Computed values

MgCdSSe (P3m1), In substituting for Cd, 1 in 9
functional: r2SCAN
computed widest gap near the Fermi level: 1.999 eV
computed gap between filled and empty levels: 0.000 eV

orthorhombic LaZnPO (Pmmn), neutral phosphorus vacancy (V_{P}), +0.5% biaxial strain in the (100) plane of the ordered structure, 32-atom supercell
functional: PBE
mean outward shift of the defect site's first shell of neighbours: -0.171 Å
largest shift of a host atom: 0.261 Å

Ga4AlP5 (I-4m2), (100) surface, 7.7 Å film
functional: PBEsol
ionization energy: 5.44 eV

tetragonal HfTiO4 (hafnium titanium oxide) (I41/a)
functional: PBE
remark: doubtful: it includes the strain energy of another functional's geometry
formation energy: -3.30 eV per atom
expt.: HfTiO4 (orthorhombic alpha-PbO2 type, disordered, Pbcn): formation enthalpy -2034 kJ/mol (powder, 298 K, oxide-melt solution calorimetry with tabulated oxide enthalpies)

monoclinic Hf-Au-Ag-Al compound Hf4AuAgAl6 (C2/m), neutral gold-on-hafnium antisite defect (Au_{Hf}) (next to 2 Ag, 9 Al, 1 Au and 4 Hf), 36-atom supercell, referenced to the pure elements
functional: PBE
remark: doubtful: it includes the strain energy of another functional's geometry
formation energy: 0.72 eV

tetragonal Ti-Ag compound TiAg (110) (P4/nmm), t_film = 8.0 Å
functional: WC
density of states within about 0.2 eV of the Fermi level: 1.131 states/eV per atom

orthorhombic CoNiAlAs (cobalt nickel aluminum arsenide) (Pmc21)
functional: AM05
density of states within about 0.2 eV of the Fermi level: 0.319 states/eV per atom

orthorhombic Mo2STe3 (Imm2), bismuth substitutional on tellurium (Bi_{Te}) (site 3 of 3), Bi doping level: 8.33%
functional: r²SCAN+rVV10
computed widest gap near the Fermi level: 0.216 eV
computed gap between filled and empty levels: 0.000 eV

monoclinic Sn2Ge2SSe3 (Pm)
functional: PW91
remark: doubtful: it includes the strain energy of another functional's geometry
formation energy: -0.34 eV per atom

beta-GaAlO3 (001), t_film = 11.2 Å
functional: HSE06@PBE
computed band gap: 3.12 eV
expt.: GaAlO3 (alloy, R-3c): band gap 6.45 eV (film, XPS energy-loss onset)

rhombohedral SrSbSe3 (R-3)
functional: rev-vdW-DF2
remark: doubtful: it includes the strain energy of another functional's geometry
formation energy: -0.74 eV per atom

hexagonal ZrN (zirconium nitride) (P63/mmc), (10-10) facet, t_film = 11.0 Å
functional: PBE
density of states within about 0.2 eV of the Fermi level: 0.383 states/eV per atom